formula & space group & case & method & remark & maximum zone-center phonon frequency (no LO-TO splitting) [1/cm] & expt. \\
\hline
LuRu5 & P6/mmm & - & MACE-MPA-0 (machine-learned potential) & without LO-TO splitting & 264 & - \\
scandium nitride & P63/mmc, #194 & - & DFT-PBE & without LO-TO splitting & 498 & ScN (Fm-3m): highest zone-centre phonon = 340.7 cm⁻¹ (film, spectroscopic ellipsometry) \\
YAlN2 & R-3m, #166 & using the ScAlN2 cell parameters & PET-OMat-S (machine-learned potential) & without LO-TO splitting & 728 & - \\
Ba2ZrS4 & I4/mmm & +1% biaxial strain in the (001) plane & DFT (LDA) & without LO-TO splitting & 368 & - \\